Calculated properties

We ran DFT-PBEsol on Nb3Zr in No. 65 ((001) biaxial strain, ε = +2.4%) and found that its V/N is 19 Å3/atom.
We ran DFT (LDA) on O4TiV in No. 14 ((001) biaxial strain, ε = -1.5%) and found that its density of electronic states g(E) within roughly 0.4 eV on either side of the Fermi level is 0.431 states/eV per atom, its spin polarisation of the electronic states near the Fermi level is 87.28 % and its largest atomic spin magnetic moment is 1.036 μB.
When a sheet of Hf2ZrS2Se4 (+0.75% uniaxial strain in its plane, at right angles to a shortest lattice vector) is calculated with DFT (LDA), the computed bandgap energy is 0.7 eV.
We ran DFT-PBE on Ba3HfO9Zr2 in No. 123 and found that its formation energy per atom is -3.3 eV atom⁻¹.
We ran GFN1-xTB (tight binding) on ZrSi3C2Ge2 in R3m (at 2.5 GPa) and found that its V/N is 17 Å3/atom.
We ran DFT-PBEsol on ZrTiSi2 in Pmc21 (+2% uniaxial strain along [100]) and found that its density of electronic states g(E) within roughly 0.2 eV on either side of the Fermi level is 0.278 states/eV per atom.
We ran DFT-PBE on Ni3AuAl in P213 and found that its formation energy per atom is -0.1 eV atom⁻¹.
We ran MACE-MPA-0+D3(BJ) (machine-learned potential) on ordered ScIn0.5Al0.5O3 in No. 146 and found that its isotropic shear modulus μ (Hill approximation) is 84.75 GPa, its Hill-averaged Young's modulus is 220.2 GPa, its second-order elastic constant C11 is 316.9 GPa, its second-order elastic constant C12 is 151.3 GPa, its second-order elastic constant C13 is 112.3 GPa and its second-order elastic constant C33 is 273.2 GPa.
When SnSiO4 in I41/a is calculated with PET-OMAD-S+D3(BJ) (machine-learned potential), the V/N is 10 Å3/atom.
When HfSeSi in No. 129 ((001) biaxial strain, ε = +1%) is calculated with DFT-r2SCAN (remark: without LO-TO splitting), the maximum zone-center phonon frequency (no LO-TO splitting) is 339 cm⁻¹.
We ran MACE-MPA-0 (machine-learned potential) on BiNbO6Pb2 in No. 123 and found that its V/N is 16 Å3/atom.
We ran PBE+D3(BJ) on CaClMgP in No. 160 and found that its V/N is 23 Å3/atom.
When ordered Cd0.5Hg0.25Zn0.25Te in No. 156 (P3m1 site ordering, fraction of unlike pairs = 40%) is calculated with DFT-PBEsol, the ΔE relative to the P3m1 ordered structure (20% unlike pairs) is 0.854 meV per atom.
When rock-salt SZn in No. 225 is calculated with DFT-r2SCAN, the V/N is 16 Å3/atom. Experimentally, SZn (4-layer polytype, P63mc) has a volume of 19.81 Å³/atom (diffraction).
When Ge3Ni2Pt4 in No. 38 (under uniaxial strain of +1% in the [001] direction) is calculated with DFT-PBEsol, the strain energy Es is 0.398 meV per atom and the stress along the uniaxial loading direction (positive for tension) is 0.801 GPa.
When FeSi in Pm-3m is calculated with DFT-r2SCAN (remark: doubtful), the density of electronic states g(E) within roughly 0.2 eV on either side of the Fermi level is 0.174 states/eV per atom.
When a sheet of TlI is calculated with DFT-PBE, the electron affinity (EA) is 2.6 eV.
We ran PET-OMat-S (machine-learned potential) on Al3GaIn2P6 in No. 156 (remark: without LO-TO splitting) and found that its maximum zone-center phonon frequency (no LO-TO splitting) is 447 cm⁻¹.
We ran DFT-r2SCAN on Rb3NiV2O8 in P-3m1 and found that its magnetization M is 0.2 μ_B/atom.
We ran DFT-PBE on ordered Sc0.75In0.25N in No. 12 and found that its electron band mass is 0.48 m_e.
When Ga3In2Sc3 in No. 187 (under uniaxial strain of +2% in the [0001] direction) is calculated with CHGNet 0.3.0 (machine-learned potential), the V/N is 21 Å3/atom.
We ran PET-OMat-S (machine-learned potential) on ordered Al0.5Ga1.5NP in No. 156 (+2.4% (0001) biaxial strain, out-of-plane dimension fixed) and found that its strain energy Es is 12.08 meV per atom and its average of the two in-plane principal stresses (tension taken as positive) is 4.843 GPa.
We ran DFT-PBEsol on AlMo2SnTi4 in No. 166 and found that its density of electronic states g(E) within roughly 0.2 eV on either side of the Fermi level is 0.540 states/eV per atom.
We ran GFN1-xTB (tight binding) on C6Si5Sn in No. 156 (under uniaxial strain of -1.5% in the [0001] direction) and found that its V/N is 11 Å3/atom.
When H4NbTi in No. 166 is calculated with PET-OMat-S (machine-learned potential), the formation energy per atom is -0.4 eV atom⁻¹.
When CSi7 in No. 156 is calculated with DFT-PBEsol, the D_calc is 2.483 g/cm3, the mean NN distance is 2.178 Å, the a is 3.633 Å, the c-axis lattice parameter is 12.21 Å and the mean distance d_avg of the 4 nearest atoms from the C site is 2.102 Å.
We ran DFT-PBE on Pd in No. 227 and found that its V/N is 16 Å3/atom. As measured, Pd (Fm-3m) has a volume of 14.75 Å³/atom (diffraction).
We ran rev-vdW-DF2 on Mo2NbSe8W in No. 25 and found that its V/N is 21 Å3/atom.
When ordered Ge0.5Si0.5C in No. 160 is calculated with GFN1-xTB (tight binding), the V/N is 12 Å3/atom.
We ran DFT (LDA) on α-MnS (keeping the MnSe lattice) (remark: without LO-TO splitting) and found that its maximum zone-center phonon frequency (no LO-TO splitting) is 196 cm⁻¹. As measured, unstrained MnS (rock salt, Fm-3m) has a highest zone-centre phonon of 185 cm⁻¹ (infrared reflectance).
We ran DFT-HSE06 on O2Zr in No. 60 and found that its computed bandgap energy is 6.1 eV. As measured, O2Zr (phase not stated) has a band gap of 5.8 eV (gate oxide).
When AlCu2Se2 in No. 139 is calculated with PET-OMat-S (machine-learned potential) (remark: without LO-TO splitting), the maximum zone-center phonon frequency (no LO-TO splitting) is 186 cm⁻¹.